First-principles data

At the DFT-r2SCAN level, thallium gallium telluride (Pnma) shows a V/N of 34 Å^3/atom. Experiment gives TlGaTe2 (I4/mcm) a volume of 30.48 Å³/atom (diffraction). According to DFT-r2SCAN, magnesium nickel hydride (MgNi2H6) (P6/mmm) has a V/N of 7 Å^3/atom.